1. Li7GaNb2O10 (P-1): r²SCAN enthalpy of formation -2.52 eV per atom
2. GeTa2O6 (Cc): r²SCAN compression modulus 133 GPa
3. Ba2GeSiN4 (Cmc21): r²SCAN modulus of rigidity 35 GPa, E 93 GPa
4. MgRh2Ge2 (P-3m1), (0001) facet: r²SCAN workfunction 4.96 eV
5. Pb3CdRu4O14 (R-3m): r²SCAN, Reuss's bound at 300 K r2SCAN Reuss-averaged bulk modulus at 300 K 149.3 GPa
6. Na3Ba4AgTe3SeF4 (Cm), (11-2) facet: r²SCAN+rVV10 specific surface energy 0.58 J m⁻²
7. Sr2La6Mg4Ge4O23 (P1): r²SCAN+U enthalpy of formation -3.09 eV per atom
8. CaLaAlSiN4 (Pca21): PBEsol ΔSCF, scaled to measurement estimated lowest 4f→5d absorption energy of Ce³⁺ 2.44 eV